Computed values

[DFT-r2SCAN] Yb2P2O7 in C2/m: enthalpy of formation = -2.89 eV atom⁻¹
[DFT-r2SCAN] Bi3AuO6 in Cmc21: enthalpy of formation = -0.99 eV atom⁻¹
[DFT-r2SCAN] V5MoFe4 in P4/mmm: enthalpy of formation = -0.06 eV atom⁻¹
[DFT-r2SCAN] Zr2Ag4Zn3 in Fmmm: enthalpy of formation = -0.20 eV atom⁻¹
[DFT-r2SCAN] CaCrAs2 in R-3m: enthalpy of formation = -0.77 eV atom⁻¹
[r2SCAN+rVV10] Cs2TcCl2F4 in C2/m: enthalpy of formation = -2.49 eV atom⁻¹
[DFT-r2SCAN] CaLa6Mg5 in Cmmm: enthalpy of formation = -0.08 eV atom⁻¹
[r2SCAN+rVV10] Cs6AuBr3F2 in C2/m: enthalpy of formation = -1.97 eV atom⁻¹
[DFT-r2SCAN] Cu3Au-type Ni3Pt: enthalpy of formation = -0.09 eV atom⁻¹
[DFT-r2SCAN] Sr2Pt2Ga3Sn in Cm: enthalpy of formation = -0.80 eV atom⁻¹
[DFT-r2SCAN] TlPO3 in P-421c: enthalpy of formation = -1.99 eV atom⁻¹
[DFT-r2SCAN] K3TaCl2F6 in P-3m1: enthalpy of formation = -3.06 eV atom⁻¹
[DFT-r2SCAN] Zr4GeP in P4/mcc: enthalpy of formation = -0.98 eV atom⁻¹
[r2SCAN+rVV10] CuC10N2H8Br4 in P-1: enthalpy of formation = -0.04 eV atom⁻¹
[r2SCAN+rVV10] YIn2AlSe6 in C2/c: enthalpy of formation = -1.06 eV atom⁻¹
[DFT-r2SCAN] K2Ca(SO4)2 in R-3m: enthalpy of formation = -2.20 eV atom⁻¹
[DFT-r2SCAN] Cu5Ga in P-62m: enthalpy of formation = -0.07 eV atom⁻¹
[DFT-r2SCAN] Ta3In in P4/mmm: enthalpy of formation = 0.00 eV atom⁻¹
[r2SCAN+rVV10] C5H8AgBrN2 in C2/c: enthalpy of formation = -0.13 eV atom⁻¹
[r2SCAN+rVV10] C32H18F20O6U in P-1: enthalpy of formation = -0.76 eV atom⁻¹
[DFT-r2SCAN] CaMgPt2Al in I-4m2: enthalpy of formation = -0.97 eV atom⁻¹
[DFT-r2SCAN] TiNiSn in Pnma: enthalpy of formation = -0.35 eV atom⁻¹
[DFT-r2SCAN] Sr2MgPd4In3 in P-4m2: enthalpy of formation = -0.67 eV atom⁻¹
[DFT-r2SCAN] SrPt5Ge2 in Immm: enthalpy of formation = -0.67 eV atom⁻¹
[DFT-r2SCAN] MgCo4B4 in P42/nmc: enthalpy of formation = -0.21 eV atom⁻¹
[DFT-r2SCAN] BaSrF2 in R-3m: enthalpy of formation = -3.10 eV atom⁻¹
[DFT-r2SCAN] Pt4InB in C2/c: enthalpy of formation = -0.34 eV atom⁻¹
[DFT-r2SCAN] Rb2PbNb2O7 in Imm2: enthalpy of formation = -2.48 eV atom⁻¹
[DFT-r2SCAN] MnFeNi6 in P4/mmm: enthalpy of formation = -0.18 eV atom⁻¹
[r2SCAN+rVV10] rock salt CsH: enthalpy of formation = -0.29 eV atom⁻¹ [measured: formation enthalpy -54.19 kJ/mol (powder, 298.15 K, National Bureau of Standards evaluation of thermochemical measurements)]
[DFT-r2SCAN] LiPN2 in P43212: enthalpy of formation = -0.95 eV atom⁻¹
[DFT-r2SCAN] Li7O2Cl3 in I4/mmm: enthalpy of formation = -2.01 eV atom⁻¹